When MoWTaZr (space group Pm, no. 6) is calculated with EAM (force field), the lowest zone-center optical phonon frequency (negative if imaginary) is 89.93 cm^-1. We ran DFT (r2SCAN) on Be2CsCl5 (space group C2, no. 5) and found that its enthalpy of formation is -1.87 eV atom⁻¹. When ScAlB2N4 (space group Pm) is calculated with hybrid DFT (HSE06), the calculated Eg is 3.58 eV. We ran PET-OMat-S (machine-learned potential) on LaTi2SnC (space group P4/mmm) and found that its lowest zone-center optical phonon frequency (negative if imaginary) is -71.94 cm^-1. When GaCu2Pt (space group P4/mmm, no. 123) is calculated with DFT (LDA), the electronic DOS in a window of about ±0.2 eV centered on the Fermi energy is 0.405 states/eV per atom and the average band velocity magnitude at EF is 6.571 10⁵ m/s. We ran DD-r²SCANH on ordered Mg0.75Zn0.25O (space group Pmmm, no. 47) and found that its calculated direct gap Eg,dir is 6.921 eV. We ran PET-OMat-S (machine-learned potential) on ordered In0.25Al0.75P0.5Sb0.5 (space group P-4m2, no. 115) (remark: without LO-TO splitting) and found that its maximum zone-center phonon frequency (no LO-TO splitting) is 373 cm^-1. When SrTa2S6 (space group P-31m) is calculated with DFT (PBEsol), the low-frequency dielectric constant is 69.3. When GeSi6C (space group P3m1) is calculated with v2-sregTM, the calculated Eg is 0.00 eV. When HgCu2Zr (space group Fm-3m, no. 225) (constrained to the ZrCu2Zn lattice) is calculated with mBEEF, the electronic DOS in a window of about ±0.2 eV centered on the Fermi energy is 0.297 states/eV per atom and the average band velocity magnitude at EF is 6.066 10⁵ m/s. We ran DFT (LDA) on ordered CsK0.5Rb0.5AuP (space group Pm, no. 6) and found that its mean atomic volume is 29.7 Å^3/atom. We ran SevenNet-0 (machine-learned potential) on 2H-BaNiO3 (space group P63/mmc) (-1% uniaxial strain along [0001]) (remark: without LO-TO splitting) and found that its maximum zone-center phonon frequency (no LO-TO splitting) is 540 cm^-1. When TiZr2Se3Te3 (space group P3m1, no. 156) is calculated with rVV10, the mean atomic volume is 27.6 Å^3/atom. We ran MACE-MPA-0 (machine-learned potential) on GaAg2BSSe3 (space group P1, no. 1) ((001) plane strained biaxially by +2%, remaining dimensions unchanged) and found that its E(ε) − E(0) is 6.657 meV per atom and its mean in-plane stress (negative in compression) is 2.328 GPa. We ran PET-OMat-S (machine-learned potential) on AlGa2PSb2 (space group I-4m2, no. 119) (remark: without LO-TO splitting) and found that its maximum zone-center phonon frequency (no LO-TO splitting) is 253 cm^-1. When MgZnSi (space group P-62m) is calculated with PET-OMAD-S (machine-learned potential), the bulk modulus B is 72 GPa. As measured, HgS (P3221) has a volume of 23.55 Å³/atom (diffraction). We ran DFT (LDA) on cinnabar (mercuric sulfide) (space group P3_221, no. 154) and found that its mean atomic volume is 21.8 Å^3/atom. In experiments on RbSi (P-43n), the volume is 34.66 Å³/atom (293 K, diffraction). We ran AM05 on RbSi (rubidium silicide) (space group P-62m, no. 189) and found that its mean atomic volume is 46.4 Å^3/atom. We ran DFT (PBEsol) on ordered Ga0.75Al0.25P0.5As0.5 (space group P3m1, no. 156) (under uniaxial strain of +1.6% in the [1-100] direction) and found that its lowest zone-center optical phonon frequency (negative if imaginary) is 49.09 cm^-1. When AlCoRu (space group Cmcm, no. 63) is calculated with DFT (r2SCAN), the lowest zone-center optical phonon frequency (negative if imaginary) is 43.45 cm^-1. We ran DFT (PBEsol) on In2Al3P5 (space group I-4m2) and found that its enthalpy of formation is -0.42 eV atom⁻¹. We ran MACE-MPA-0 (machine-learned potential) on PbLaO2Br (space group I4mm, no. 107) (biaxially strained by +2% in the (001) plane) and found that its mean atomic volume is 23.2 Å^3/atom. We ran optB88-vdW on KAgZnSeS (space group P-1) and found that its calculated Eg is 1.50 eV. We ran r²SCAN+SOC on La3SbAs2 (space group Immm, no. 71) and found that its electronic DOS in a window of about ±0.2 eV centered on the Fermi energy is 0.065 states/eV per atom.